Calculated properties

At the DFT-PBE level, the (001) surface of Hf1 Pd1 Si1 (space group Pnma) (film 15.2 angstroms in thickness) shows a surface energy of 2.33 J/m2.

At the MACE-MPA-0 (machine-learned potential) level, the (100) surface of AgCuS (space group Cmcm) (3.9 Å film) shows a surface energy of 0.14 J/m2.

At the DFT-PBEsol level, the (10-10) surface of 1T-PtTe2 (film 7.0 angstroms in thickness) shows a density of states within about 0.2 eV of the Fermi level of 0.189 states/eV per atom.

According to HSE06@PBE, a freestanding sheet of As1 Bi1 F2 N2 (space group C2/c) (2L) has an ionization energy of 6.69 eV.

At the MACE-MPA-0 (machine-learned potential) level, Li2 Nb1 O6 Ta1 (space group R3) shows an elastic constant C44 of 64.16 GPa, a Poisson's ratio (Hill average) of 0.235, a longitudinal speed of sound in a polycrystal of 5.838 km/s, a transverse speed of sound in a polycrystal of 3.436 km/s and an elastic Debye temperature of 510.2 K.

At the DFT-PBE level, RbAu (space group Pm-3m) shows a lattice constant a of 4.195 Å, a density of 6.355 g/cm³, a mean distance to the nearest neighbour of 3.633 Å and a mean distance from Rb to its 8 nearest neighbours of 3.633 Å. When it is measured, a = 4.098 Å (single crystal, single-crystal structure refinement) and the density is 6.78 g/cm³ (CsCl type).

According to PBE+U, Bi substituting for Hg in MnHg2S3 (space group I-4m2) (1 in 8) (remark: doubtful) has a net spin moment of the cell of 0.037 μB and a largest spin moment on one atom of 4.414 μB.

At the r²SCAN0 level, a V_O[0] center (site 2 of 4) in O8 Ti3 Zr1 (space group P2/m) (48-atom simulation cell) shows a computed widest gap near the Fermi level of 2.856 eV, a computed gap between filled and empty levels of 1.663 eV, a net spin moment of the cell of 2 μB and a largest spin moment on one atom of 0.724 μB.

According to rev-vdW-DF2, a Vac_S[0] center (next to 3 W) in S4 V1 W1 (space group P-6m2) (24-atom simulation cell) has a density of states within about 0.4 eV of the Fermi level of 0.379 states/eV per atom, a spin polarisation near the Fermi level of -15.36 %, a net spin moment of the cell of 2.886 μB and a largest spin moment on one atom of 0.670 μB.

At the DFT (LDA) level, trigonal Te shows a lattice constant a of 4.278 Å and a lattice constant c of 5.927 Å. When it is measured, a = 4.456, c = 5.927 Å (hexagonal A8, 293 K).

At the DFT (r2SCAN) level, the (100) surface of Ge3Si (space group C2/m) (19.5 Å film, hydrogen-capped) shows an ionization energy of 4.52 eV.

According to PET-OMAD-S (machine-learned potential), a freestanding sheet of S4 Se3 Sn4 Te1 (remark: doubtful: the cell and its end members may not have kept one structure) has an energy of mixing from SnSSe and SnSTe as such sheets of 2.272 meV/atom.